{"formula": "PdPb2", "sg": "I4/mcm", "xc": "DFT (PBEsol)", "second-order elastic constant C33 [GPa]": 117.2, "second-order elastic constant C44 [GPa]": 15.86, "νH": 0.374, "longitudinal wave velocity of the polycrystalline aggregate [km/s]": 2.954, "polycrystalline shear wave velocity [km/s]": 1.327, "Debye temperature (elastic) [K]": 156.9, "experiment": "Debye temperature 152 K (calorimetric, low-temperature specific heat)"}
{"formula": "MgLaSn", "sg": "I4/mmm", "xc": "r2SCAN+SOC", "average DOS within approximately ±0.2 eV of the Fermi level [states/eV per atom]": 0.463}
{"formula": "Pt₂CuS₄", "sg": "P2/m", "case": "Pd substituting for Cu (PdCu), site fraction 1/4", "xc": "HSE06 hybrid DFT", "theoretical largest Eg near the Fermi energy [eV]": 0.340, "theoretical E_LUMO − E_HOMO [eV]": 0.000}
{"formula": "CdGaSbS", "sg": "R3m", "case": "Hg substituting for Ga (HgGa), site fraction 1/7", "xc": "r2SCAN meta-GGA", "theoretical largest Eg near the Fermi energy [eV]": 0.217, "theoretical E_LUMO − E_HOMO [eV]": 0.000}
{"formula": "BaIr2Ga5", "sg": "C2/m", "xc": "r2SCAN meta-GGA", "average DOS within approximately ±0.4 eV of the Fermi level [states/eV per atom]": 0.417}
{"formula": "Au₇Ag₃", "sg": "C2/m", "case": "Cd substituting for Ag (CdAg) (next to 2 Ag and 10 Au), 16.7% Cd substitution", "xc": "DFT (PBEsol)", "remark": "doubtful: the k-mesh, or the interpolation on it, may be too coarse", "average DOS within approximately ±0.4 eV of the Fermi level [states/eV per atom]": 0.262}
{"formula": "Cs3Rb2I5", "sg": "C2/m", "case": "(100) surface, 7.6 Å film", "xc": "DFT-LDA", "theoretical direct band gap [eV]": 2.560}
{"formula": "Sn₂Si₄C₃Ge₃", "sg": "P1", "case": "neutral Sn-on-Ge antisite (SnGe) (next to 3 Si and 1 Sn), 24-site supercell", "xc": "vdW-DF2", "average DOS within approximately ±0.4 eV of the Fermi level [states/eV per atom]": 0.201}
{"formula": "UWN₄", "sg": "P4/mmm", "xc": "DFT (PBEsol)", "average DOS within approximately ±0.4 eV of the Fermi level [states/eV per atom]": 0.418, "formation energy referenced to the Fm3̄m phases of UN₂ and WN₂ [meV/atom]": 75.52}
{"formula": "La₃In₃Ga", "sg": "P1̄", "case": "neutral La vacancy (VLa) (8-fold site), 28-site supercell, all Δμ = 0 relative to the elemental phases", "xc": "mBEEF", "remark": "doubtful: it includes the strain energy of another functional's geometry", "defect formation energy [eV]": 2.8}
{"formula": "SrRhF₆", "sg": "R3̄m", "case": "(112̄0)-oriented surface, film thickness 3.6 Å", "xc": "r2SCAN+D3(BJ)", "conduction band minimum below the vacuum level [eV]": 6.8}
{"formula": "MnBiS2Br", "sg": "C2/m", "case": "Cd substituting for Mn (next to 4 Br and 2 S), 1 in 6", "xc": "r2SCAN+rVV10", "remark": "not the ground state", "theoretical largest Eg near the Fermi energy [eV]": 1.358, "theoretical E_LUMO − E_HOMO [eV]": 1.358}
{"formula": "GaAl3As4", "sg": "Cm", "case": "Ge substituting for Ga (site 1 of 2), 1 in 4", "xc": "r2SCAN meta-GGA", "remark": "doubtful: the moment doesn't fit the electron count, so bands are partly filled on this k-mesh", "net μ_spin per cell [Bohr magnetons]": 0.776, "max. atomic spin moment ms [Bohr magnetons]": 0.116}
{"formula": "CaZn₂GaAl", "sg": "Imm2", "xc": "MACE-MPA-0 (machine-learned potential)", "remark": "without LO-TO splitting", "highest-frequency Γ mode without LO–TO splitting [cm^-1]": 226}
{"formula": "Al5P2AsSb2", "sg": "Cm", "case": "neutral P-on-Al antisite (next to 1 P and 3 Sb), 30-atom cell, from the pure elements", "xc": "SCAN+rVV10", "remark": "doubtful: it includes the strain energy of another functional's geometry", "defect formation energy [eV]": 2.1}
{"formula": "In₅AlN₅As", "sg": "P3m1", "case": "neutral Al-on-In antisite (AlIn) (site 1 of 5), 36-site supercell", "xc": "r2SCAN meta-GGA", "average nearest-neighbor outward relaxation at the defect site [Å]": -0.222, "maximum host-atom displacement Δr_max [Å]": 0.231}
{"formula": "SrCaZn₂As₃", "sg": "P1̄", "case": "neutral Ca-on-Sr antisite (CaSr), 28-site supercell", "xc": "HSE06 hybrid DFT", "theoretical largest Eg near the Fermi energy [eV]": 0.832, "theoretical E_LUMO − E_HOMO [eV]": 0.832}
{"formula": "Pt₂Bi₃Te", "sg": "P3̄", "case": "P substituting for Te (PTe), site fraction 1/6", "xc": "AM05", "remark": "doubtful: it includes the strain energy of another functional's geometry", "substitution energy [eV]": 0.5}
{"formula": "Li₂O", "sg": "Pnma", "case": "(001)-oriented surface, film thickness 11.7 Å", "xc": "r2SCAN meta-GGA", "conduction band minimum below the vacuum level [eV]": 0.9}
{"formula": "Cu2O", "sg": "Pn-3m", "xc": "HSE06 hybrid DFT", "theoretical largest Eg near the Fermi energy [eV]": 2.072, "theoretical E_LUMO − E_HOMO [eV]": 2.072, "experiment": "band gap 2.17 eV (0 K)"}
{"formula": "LaBiO₂Te", "sg": "I4mm", "xc": "DFT (PBEsol)", "E_form [eV/atom]": -2.0}
{"formula": "Cr₃Rh₄", "sg": "I4/mmm", "case": "(100)-oriented surface, film thickness 5.3 Å", "xc": "r2SCAN meta-GGA", "remark": "doubtful: the cells may differ in a second way, such as a distortion that only some of them made, so their differences needn't come from the stated change", "surface formation energy [J/m^2]": 2.6}
{"formula": "Pt₂Si", "sg": "P31m", "case": "Cr substituting for Si (CrSi) (9-fold site), site fraction 1/9", "xc": "HSE12s", "average DOS within approximately ±0.4 eV of the Fermi level [states/eV per atom]": 0.204, "spin polarisation of the electronic states near the Fermi level [%]": 8.31, "net μ_spin per cell [Bohr magnetons]": 3.267, "max. atomic spin moment ms [Bohr magnetons]": 3.223}
{"formula": "La₄Rh₃", "sg": "I4̄3d", "case": "neutral Rh-on-La antisite (RhLa), La-rich limit, 28-atom supercell", "xc": "r2SCAN+D3(BJ)-ATM", "defect formation energy [eV]": 3.5}
{"formula": "La₂AsSe", "sg": "P4/mmm", "case": "(110)-oriented surface, film thickness 15.2 Å", "xc": "r2SCAN meta-GGA", "surface formation energy [J/m^2]": 0.6}
{"formula": "Ti3Al", "sg": "P63/mmc", "case": "Ag substituting for Al, 1 in 6", "xc": "DFT (PBEsol)", "theoretical E_LUMO − E_HOMO [eV]": 0.000}
{"formula": "U₂PtC₂", "sg": "I4/mmm", "case": "Zr substituting for U (ZrU), site fraction 1/10", "xc": "DFT (PBEsol)", "lattice parameter a [Å]": 3.463, "unit-cell parameter c [Å]": 12.37, "doped-site bond distance d_avg, averaged over the 5 nearest neighbours [Å]": 2.362, "volumetric strain based on volume per atom [%]": -1.056}
{"formula": "Ga₂SeS", "sg": "Cm", "xc": "r2SCAN+D3(BJ)-ATM", "average volume per atom [Å³ per atom]": 23}
{"formula": "LaYAu4", "case": "(101) film, about 10 Å thick, with Ag for the outermost Au", "xc": "TASK", "theoretical band gap [eV]": 0.0}
{"formula": "TaVCu", "sg": "Cmmm", "xc": "PET-OMAD-S (machine-learned potential)", "isotropic shear modulus μ (Hill approximation) [GPa]": 53.32, "E_VRH [GPa]": 144.9, "maximum zone-centre phonon frequency ω_max of the modelled cell [cm^-1]": 270.0, "νH": 0.359, "longitudinal wave velocity of the polycrystalline aggregate [km/s]": 4.560, "polycrystalline shear wave velocity [km/s]": 2.139}
{"formula": "GeAs₂Te₄", "sg": "R3̄m", "case": "Re substituting for Ge (ReGe), site fraction 1/4", "xc": "rVV10", "lattice parameter a [Å]": 4.213, "unit-cell parameter c [Å]": 39.70, "doped-site bond distance d_avg, averaged over the 6 nearest neighbours [Å]": 2.748, "volumetric strain based on volume per atom [%]": -0.525}
{"formula": "KNaC₂", "sg": "Pnma", "case": "(010)-oriented surface, film thickness 8.2 Å", "xc": "HSE06 hybrid DFT", "theoretical direct band gap [eV]": 4.572}